According to optPBE-vdW, Lu2Ga in I4/mmm, #139 has an average volume per atom of 24.1 Å3/atom. According to hybrid DFT (HSE06), Cu3Ir in I4/mmm has a lowest zone-center optical phonon frequency (negative if imaginary) of 140.8 cm⁻¹. According to hybrid DFT (HSE06), Cs4H4TeS3 in Cm has a lowest zone-center optical phonon frequency (negative if imaginary) of 23.64 cm⁻¹. At the DFT (r2SCAN) level, HfSnO4 in I4_1/amd, #141 shows a formation energy from the elements of -2.62 eV atom⁻¹. According to PET-OMat-S (machine-learned potential), ZrPdGe in P-6m2, #187 has a bulk modulus B of 141 GPa. At the DFT (r2SCAN) level, NbNi2Si2 in I4/mmm, #139 shows a resistivity ρ at 300 K of 27.6 micro-ohm cm. According to PET-MAD-S 1.6 (machine-learned potential), Ir5Pt in Cmmm, #65 (-1% biaxial strain in the (001) plane) has an average volume per atom of 14.2 Å3/atom. At the hybrid DFT (HSE06) level, La2AlSi2 in Immm, #71 (on the lattice of Y2AlSi2) shows a mean density of states in a window of roughly ±0.2 eV centred on E_F of 0.650 states/eV per atom. At the hybrid DFT (HSE06) level, MgZn3S4 in P3m1, #156 (on the lattice of MgCd3S4) shows an average nearest-neighbor distance of 2.496 Å and an average distance from the Zn site to its 4 nearest neighbors of 2.511 Å. According to DFT-PBEsol, K2CdGeS4 in C2, #5 has a bulk modulus B of 26 GPa. According to r2SCAN+D3(BJ), Cu2ZnSiS4 in Pc (-1.2% biaxial strain in the (100) plane) has an average volume per atom of 17.4 Å3/atom. In experiments on unstrained Cu2ZnSiS4 (Pmn21), the volume is 18.26 Å³/atom (296 K, diffraction). According to vdW-DF-cx, Ta2Pd in P4/nmm has a mean density of states in a window of roughly ±0.2 eV centred on E_F of 0.818 states/eV per atom. At the DFT (r2SCAN) level, SnMo2S5Se in Cm, #8 (-2% biaxial strain in the (001) plane) shows a calculated E_gap of 0.00 eV. According to evGW0@r2SCAN, Ca2In4SO7 in R3m, #160 has a calculated E_gap of 3.20 eV. At the hybrid DFT (HSE06) level, Na2SrOsO6 in Fm-3m, #225 shows a calculated lowest direct bandgap of 2.033 eV. According to PET-OMAD-S (machine-learned potential), PbSi7C8 in F-43m has a G_VRH of 137.2 GPa, a VRH-averaged elastic modulus E of 333.3 GPa, a C11 of 326.1 GPa, a C12 of 129.2 GPa, a C44 of 171.3 GPa and a Hill-averaged Poisson ratio of 0.215. At the r2SCAN+SOC level, LiInS2 in P-4m2, #115 shows a CBM effective mass of 0.25 m_0. According to hybrid DFT (HSE06), L12 AgCu3 in Pm-3m, #221 (on the lattice of PdCu3) (remark: without LO-TO splitting) has an ω_max(Γ) of 234 cm⁻¹. According to DFT (LDA), SrAg5 in F-43m, #216 has an average volume per atom of 19.3 Å3/atom. When SrAg5 (P6/mmm) is measured, the volume is 21.29 Å³/atom (diffraction). At the HSE12s+SOC level, VW in Pm-3m, #221 (1 + 1 superlattice) shows a mean density of states in a window of roughly ±0.4 eV centred on E_F of 0.815 states/eV per atom. According to DFT (r2SCAN), Sc2C in P-3m1, #164 (+1% biaxial strain in the (0001) plane, other dimensions held) has a lowest zone-center optical phonon frequency (negative if imaginary) of 200.8 cm⁻¹. At the vdW-DF-C09 level, NbInSn in Cmcm, #63 (remark: doubtful: it includes the strain energy of another functional's geometry) shows a formation energy from the elements of 0.00 eV atom⁻¹. According to vdW-DF-C09, Cd3HgZn2Te6 in P3m1, #156 (at 1.5 GPa) has an average volume per atom of 31.7 Å3/atom. According to HISS, Ti8Fe2ZnCd in I4/mmm, #139 has an average volume per atom of 15.5 Å3/atom.